Calculated properties

crystal & space group & case & theory & remark & result & measured \\
\hline
Ta2NbC3 & P-3m1 & at 6 GPa & DFT-PBE & - & DOS(E_F) 0.281 states/eV per atom & - \\
BaMn4O8 & R-3m, No. 166 & - & MS2 & - & DOS near E_F (about ±0.4 eV) 0.182 states/eV per atom; spin polarization near the Fermi level -100 %; maximum local spin moment 2.286 μB & - \\
GaSbSeTe2 & - & ultrathin sheet & PBE+D4 & doubtful & ionization energy 5.11 eV & - \\
Sr2MnCoO6 & P4/mmm & -3% uniaxial strain along [110] & DFT-PBEsol & - & DOS near E_F (about ±0.2 eV) 0.640 states/eV per atom; spin polarization near the Fermi level 2.05 %; maximum local spin moment 2.164 μB; E_strain 6.459 meV/atom; uniaxial stress (tension positive) -6.433 GPa & - \\
LiNbO2 & P63/mmc & +2% biaxial strain in the (11-20) plane & HSE06@PBE & - & calculated lowest direct bandgap 2.205 eV & - \\
CuO4Sn3 & P4mm, No. 99 & (001) plane strained biaxially by +3% & r²SCAN+rVV10 & - & DOS near E_F (about ±0.2 eV) 0.226 states/eV per atom & - \\
LiO4Ti3 & Cmmm, No. 65 & P = 5 GPa & DFT-r2SCAN & - & a-axis lattice constant 5.933 Å; b-axis lattice constant 8.179 Å; c lattice constant 2.929 Å; density ρ 5.013 g/cm³; average nearest-neighbor distance 2.017 Å; smallest first-neighbour distance of oxygen 1.948 Å & - \\
HfMoO5 & I4mm, No. 107 & - & DFT-PBE & - & mean atomic volume 19.4 Å^3/atom & - \\
Cu6ZnGe & P-6m2 & +1.6% biaxial strain in the (0001) plane & DFT-PBEsol & - & mean atomic volume 12.3 Å^3/atom & - \\
MnO3Zr & R-3, No. 148 & - & DFT-PBEsol & - & calculated lowest direct bandgap 1.964 eV & - \\
ordered Zr0.2Ti0.8N & R-3m, No. 166 & uniaxial strain ∥ [0001]: +2% & DFT-PBEsol & - & mean transverse strain ε_trans -0.555 % & - \\
BiMnNa & P4/nmm, No. 129 & (110) plane strained biaxially by +1.5% & DFT-r2SCAN & - & calculated bandgap 0.79 eV & - \\
CuIn2Pd3 & P-6m2, No. 187 & P = 12 GPa & WC & - & DOS near E_F (about ±0.2 eV) 0.321 states/eV per atom & - \\
HfTiO4 & P-4m2 & - & DFT-PBEsol & - & mean atomic volume 10.3 Å^3/atom & - \\
Hf2Zr2CN2 & R3m & +1.5% biaxial strain in the (0001) plane & rSCAN & - & DOS near E_F (about ±0.2 eV) 0.442 states/eV per atom & - \\
Ag7In3 & P3m1, No. 156 & uniaxial strain ∥ [0001]: -0.8% & DFT-PBE & - & DOS near E_F (about ±0.2 eV) 0.351 states/eV per atom & - \\
FeNiRu2Si8 & R3m, No. 160 & - & vdW-DF-cx & - & DOS near E_F (about ±0.4 eV) 0.458 states/eV per atom & - \\
Si3Ti2Zr3 & P63/mcm, No. 193 & - & DFT-r2SCAN & - & a-axis lattice constant 7.793 Å; c lattice constant 5.329 Å; density ρ 5.376 g/cm³; average nearest-neighbor distance 2.703 Å & - \\
GeN2Zn & R3m, No. 160 & P = 3 GPa & PET-OMAD-S+D3(BJ) (machine-learned potential) & - & frequency of the lowest Γ-point optical mode (negative values denote imaginary frequencies) 115.6 cm^-1 & - \\
CPbSnTa & R3m, No. 160 & - & r²SCAN+rVV10 & - & ΔH_f 0.29 eV/atom & - \\
CsCl-type BeNi & - & - & LAK & - & mean atomic volume 8.9 Å^3/atom & - \\
ordered W0.5Mo0.5S2 & - & ultrathin sheet, +0.75% in-plane uniaxial strain perpendicular to the shortest lattice vector & Stillinger-Weber (force field) & - & E_strain 0.544 meV/atom; uniaxial membrane stress (negative in compression) 0.820 N/m & - \\
beta-cristobalite O2Si & Fd-3m, No. 227 & +2.4% [001] uniaxial strain, lateral dimensions fixed & DFT-PBE & - & E_strain 5.563 meV/atom; uniaxial stress (tension positive) 4.341 GPa & - \\
CoFeNiPt & Pmmm, No. 47 & - & DFT-PBE & - & DOS near E_F (about ±0.2 eV) 0.680 states/eV per atom; spin polarization near the Fermi level -45.80 %; maximum local spin moment 2.874 μB & - \\
Co2Fe3Ti & Cmmm, No. 65 & (010) plane strained biaxially by -3% & PET-OMat-S (machine-learned potential) & - & E_strain 21.18 meV/atom; direction-averaged in-plane stress σ_ip (positive for tension) -10.01 GPa & - \\
LuO4Ta & P2/c, No. 13 & - & HSEsol & - & calculated bandgap 5.91 eV & - \\
hexagonal GaInO3 & P63/mmc, No. 194 & - & DFT-PBEsol & - & frequency of the lowest Γ-point optical mode (negative values denote imaginary frequencies) 82.20 cm^-1; direction-averaged optical dielectric constant 4.545 & - \\
AlB2GaN4 & Amm2, No. 38 & +2% [100] uniaxial strain, lateral dimensions fixed & DFT-PBEsol & - & ε_s 11.0 & - \\
Hf3Ti3C4 & P3m1 & at 16 GPa & DFT-r2SCAN & - & mean atomic volume 12.7 Å^3/atom & - \\
CoFeNiPd & Pmmm, No. 47 & - & PBE+D2 & - & magnetic moment per atom 1.43 μB/atom & Fe0.25Co0.25Ni0.25Pd0.25 (alloy, Fm-3m): saturation moment per atom 1.478 μB (magnetization isotherm at 50 K) \\
ClIS & R-3, No. 148 & - & PBE0@PBE & - & calculated bandgap 2.64 eV & - \\
ordered In0.2Ga0.8Sb & R3m, No. 160 & (0001) plane strained biaxially by +2% & DFT-PBEsol & - & mean atomic volume 30.6 Å^3/atom & - \\